DFT results

With GGA-PBE, we obtain for ordered Sc0.4Ga0.2Al0.4N in C2/m, No. 12 (on the lattice of Sc2InAl2N5) a directionally averaged hole effective mass (harmonic mean) of 0.447 m0.
With PET-MAD-S 1.6 (machine-learned potential), we obtain for Na2CuBiF6 (sodium copper bismuth fluoride) in P4/mmm, No. 123 (remark: without LO-TO splitting) an ω_max(Γ) of 378 cm-1.
Calculations on a 2D sheet of BiSbIBr5 (+1.5% biaxial strain in its plane) with LDA (remark: doubtful) yield an EA of 4.75 eV.
Calculations on CsCl-type cobalt monosilicide in Pm-3m, No. 221 with GGA-PBE yield a DOS within ~0.2 eV of E_F of 0.846 states/eV per atom, a spin polarisation in the vicinity of the Fermi level of -57.43 % and a largest local magnetic moment (spin contribution) of 0.552 μB.
With SevenNet-0+D3(BJ) (machine-learned potential), we obtain for MgZrTa2O8 (magnesium zirconium tantalum oxide) in Cm, No. 8 a volume per atom of 12.7 Å³/atom.
Calculations on cubic BaZrO3 in Pm-3m (+2.4% uniaxial strain along [111]) with PBE0@PBE yield a calculated smallest direct gap of 5.862 eV. In experiments on unstrained BaZrO3 (cubic perovskite, Pm-3m), the smallest direct gap is 4.86 eV (UV-visible transmittance).
Calculations on Ho2Co3Si10 (holmium cobalt silicide) in P4/mbm, No. 127 with GGA-PBE yield a volume per atom of 14.9 Å³/atom.
With MACE-MPA-0 (machine-learned potential), we obtain for tin(IV) nitride (Sn3N4) in I-43d, No. 220 a v_t (polycrystal) of 2.506 km s⁻¹ and a Θ_D (elastic) of 336.1 K.
Calculations on ordered ZnS0.5Se0.5 in P3m1, No. 156 (-1.5% uniaxial strain along [11-20]) with GGA-PBE yield a unit cell dimension a of 3.950 Å, a length of lattice vector c of 6.501 Å, a ρ of 4.619 g/cm³, a nearest-neighbor distance averaged over all atoms of 2.386 Å, a d_min(Zn–first shell) of 2.358 Å and a longest Zn bond length in the first coordination shell of 2.487 Å.
With MACE-MPA-0 (machine-learned potential), we obtain for Ga2Al3As3Sb2 in R3m a Hill shear modulus of 27.94 GPa, a Young's modulus (Voigt–Reuss–Hill average) of 72.67 GPa, a C11 of 103.2 GPa, a C12 of 39.84 GPa, a C13 of 35.48 GPa and a C33 of 119.2 GPa.
Calculations on GeSi3O8 in C2 (-0.8% biaxial strain in the (001) plane) with PBE+D3(BJ) yield a conduction-band effective mass of 0.57 m0.
With GGA-PBE, we obtain for MnP-type platinum monosilicide (+1.6% uniaxial strain along [001]) a DOS within ~0.2 eV of E_F of 0.241 states/eV per atom, a strain energy of 2.184 meV per atom and a uniaxial stress σ (positive in tension) of 2.835 GPa.
Calculations on ordered In0.5Al0.5Sb in P-4m2, No. 115 (-1% uniaxial strain along [100]) with PET-MAD-S 1.6 (machine-learned potential) (remark: without LO-TO splitting) yield an ω_max(Γ) of 311 cm-1.
Calculations on ordered Na0.5Li0.5Si in Imm2, No. 44 (at 1.5 GPa) with GGA-PBE yield a volume per atom of 24.2 Å³/atom.
Calculations on Cd2Bi2Te5 (cadmium bismuth telluride) in P-3m1, No. 164 (+1.5% uniaxial strain along [1-100], other dimensions held) with LDA yield a calculated bandgap energy of 0.00 eV.
With GGA-PBE, we obtain for beta-germanium monotelluride a calculated bandgap energy of 0.30 eV. Experimentally, GeTe (distorted rock salt, R3m) has a band gap of 0.6 eV.
Calculations on cubic cerium(IV) oxide with PET-OMat-S (machine-learned potential) (remark: without LO-TO splitting) yield an ω_max(Γ) of 416 cm-1. When it is measured, the highest zone-centre phonon is 464 cm⁻¹ (cubic fluorite, ceramic, 300 K, Raman scattering).
Calculations on ordered In0.5Ga0.5P0.25Sb0.75 in Amm2, No. 38 (+2.4% biaxial strain in the (001) plane) with GGA-PBE yield a strain energy of 6.890 meV per atom and a mean in-plane stress σ_∥ (positive = tensile) of 1.441 GPa.
Calculations on Zr2AgC (zirconium silver carbide) in P63/mmc, No. 194 (-0.5% biaxial strain in the (0001) plane) with GGA-PBEsol yield a unit cell dimension a of 3.242 Å, a length of lattice vector c of 14.69 Å, a ρ of 7.510 g/cm³, a nearest-neighbor distance averaged over all atoms of 2.460 Å, a d_min(C–first shell) of 2.267 Å and a longest C bond length in the first coordination shell of 2.267 Å.
Calculations on Al3PSb2 in P3m1, No. 156 (on the lattice of Al3AsSb2) with GGA-PBEsol yield a nearest-neighbor distance averaged over all atoms of 2.550 Å and a mean P-site bond distance (CN = 4) of 2.499 Å.
Calculations on VNbCN in P3m1, No. 156 with GGA-PBEsol yield a DOS within ~0.2 eV of E_F of 0.505 states/eV per atom and a Fermi-surface average of v_F of 3.611 10⁵ m/s.
With GGA-PBE, we obtain for AgHZnP2O7 in P-1 a volume per atom of 11.8 Å³/atom.
With MACE-MPA-0 (machine-learned potential), we obtain for Ga6AlSb7 (gallium aluminum antimonide) in Imm2, No. 44 (+1% biaxial strain in the (001) plane) a volume per atom of 30.1 Å³/atom.
Calculations on CsRbPtCl6 (cesium rubidium platinum chloride) in F-43m, No. 216 (at 8 GPa) with GGA-PBE yield a directionally averaged hole effective mass (harmonic mean) of 2.474 m0.
With HSE03, we obtain for RbMg4ScAs4 (rubidium magnesium scandium arsenide) in P2/m, No. 10 (+3% biaxial strain in the (001) plane, other dimensions held) a calculated smallest direct gap of 1.018 eV.
With r²SCAN, we obtain for the Ni-Zr compound NiZr in Pm-3m, No. 221 a volume per atom of 16.3 Å³/atom. Measurements on NiZr (Cmcm) find a volume of 16.65 Å³/atom (diffraction).
Calculations on Li2NbOsN6 (lithium niobium osmium nitride) in R-3, No. 148 with GGA-PBEsol yield a DOS within ~0.2 eV of E_F of 0.593 states/eV per atom.
Calculations on ordered SrHf0.5Ti0.5O3 in Pmm2, No. 25 (+3% biaxial strain in the (010) plane, other dimensions held) with r²SCAN yield a nearest-neighbor distance averaged over all atoms of 2.109 Å, a d_min(Ti–first shell) of 1.815 Å and a longest Ti bond length in the first coordination shell of 2.364 Å.
With PBE+U, we obtain for KCo4BiO7 (potassium cobalt bismuth oxide) in Cmc21, No. 36 a calculated band gap on the k-point mesh, which may exceed the true gap (0 if below 0.1 eV) of 0.00 eV.
With GGA-PBEsol, we obtain for Na2PtCl6 (sodium platinum chloride) in Fm-3m, No. 225 (remark: without LO-TO splitting) an ω_max(Γ) of 360 cm-1.
Calculations on ordered Sc0.25In0.25Al0.5N in P2/m, No. 10 with PET-OMAD-S (machine-learned potential) yield a volume per atom of 10.0 Å³/atom.
Calculations on LiGaAsCl in I212121, No. 24 (-2% biaxial strain in the (010) plane) with GGA-PBE yield a unit cell dimension a of 5.841 Å, a b of 6.109 Å, a length of lattice vector c of 10.32 Å, a ρ of 3.373 g/cm³, a nearest-neighbor distance averaged over all atoms of 2.417 Å and a d_min(Ga–first shell) of 2.388 Å.